DFT results

r2SCAN meta-GGA run on SnHfSeS3, isolated sheet (remark: doubtful) finished: mh* (harmonic average over directions) = 0.469 mₑ
DFT (PBE) run on Sn3Si2GeO12 (P1) finished: formation energy = -1.85 eV/atom
DFT (PBE) run on Cd3MgSe4 (Amm2), +3% [100] uniaxial strain, lateral dimensions fixed finished: electron band mass = 0.08 mₑ
DFT (PBEsol) run on Bi2SrO6 (P-31m), +3% uniaxial deformation along [0001] finished: average volume per atom = 16.3 Å3/atom; vs lab value: unstrained Bi2SrO6 (P-31m): volume = 15.77 Å³/atom (diffraction)
DFT-LDA run on NbTaLi2O6 (R3) finished: average volume per atom = 10.2 Å3/atom
HSE06@PBE run on Ba3MgNb2O9 (P-3m1) finished: theoretical direct gap Eg,dir = 4.904 eV
DFT (PBE) run on ZnHgPb6Se8 (P2/m), -2.4% (001) biaxial strain finished: unit-cell parameter a = 7.429 Å, b = 4.322 Å, unit-cell parameter c = 14.67 Å, crystal density = 7.795 g/cc, avg. NN distance rNN = 2.784 Å, distance from mercury to the closest atom in its first coordination shell = 2.563 Å
r2SCAN meta-GGA run on MoSeTe, isolated sheet (remark: doubtful) finished: IP = 5.74 eV
HSE06@PBE run on Bi2SeTe2 (R3m) finished: theoretical direct gap Eg,dir = 0.720 eV; vs lab value: Bi2SeTe2 (R-3m): band gap = 0.3 eV (n-type)
DFT-LDA run on hexagonal niobium disilicide finished: density of states within about 0.2 eV of the Fermi energy = 0.388 states/eV per atom
PET-OMAD-S (machine-learned potential) run on K4Sb3Br3 (Cm) finished: average volume per atom = 35.8 Å3/atom
revPBE run on AuPd (R-3m), +2.25% (0001) biaxial strain finished: density of states within about 0.2 eV of the Fermi energy = 0.635 states/eV per atom, average band velocity magnitude at EF = 4.880 10⁵ m/s, strain energy Es = 10.63 meV per atom, average in-plane stress (σxx + σyy)/2 (tensile > 0) = 4.150 GPa
PBE+D4 run on In2GaPAs2 (I-4m2) finished: formation energy = -0.22 eV/atom
PET-OMAD-S (machine-learned potential) run on Ge5Si (Imm2) (remark: without LO-TO splitting) finished: maximum zone-center phonon frequency (no LO-TO splitting) = 379 1/cm
PBE+D3(BJ) run on bismuth(III) sulfide (R-3m), at the lattice parameters of Bi2Se3 finished: second-order elastic constant C33 = 5.94 GPa, second-order elastic constant C44 = 6.76 GPa, Poisson's ratio (Voigt–Reuss–Hill average) = 0.130
PBE+D3(BJ) run on ReTaS2Se2 (R3m) finished: density of states within about 0.2 eV of the Fermi energy = 0.597 states/eV per atom
MEAM (force field) run on PdNi (R-3m), -0.5% uniaxial strain along [11-20] finished: strain energy Es = 0.187 meV per atom, stress along the uniaxial loading direction (positive for tension) = -0.922 GPa
PBE+D3(BJ) run on TaLaCl8 (P2) finished: formation energy = -1.78 eV/atom
GW (G₀W₀@PBE) run on GaAl3N4 (Pm-3m), 4 GPa finished: theoretical bandgap = 3.48 eV; vs lab value: Al0.75Ga0.25N (alloy, wurtzite, P63mc): band gap = 5.25 eV (film, 300 K, deep-UV photoluminescence)
WC run on Mo2NaO4 (I41/amd) finished: maximum local spin moment = 1.289 μB
MACE-MPA-0 (machine-learned potential) run on In3SrKP4 (P-43m) finished: vL (polycrystal) = 3.720 km/s, polycrystalline transverse sound velocity = 1.472 km/s, θD from the mean sound velocity = 157.7 K
DFT (PBE) run on La2S2Te (I4/mmm), at 4 GPa finished: mh* (harmonic average over directions) = 0.330 mₑ
GLLB-SC run on Ba2CaWO6 (Fm-3m) (remark: doubtful) finished: mh* (harmonic average over directions) = 2.941 mₑ
PET-MAD-S 1.6 (machine-learned potential) run on HgGeN2 (P3m1) finished: average volume per atom = 13.8 Å3/atom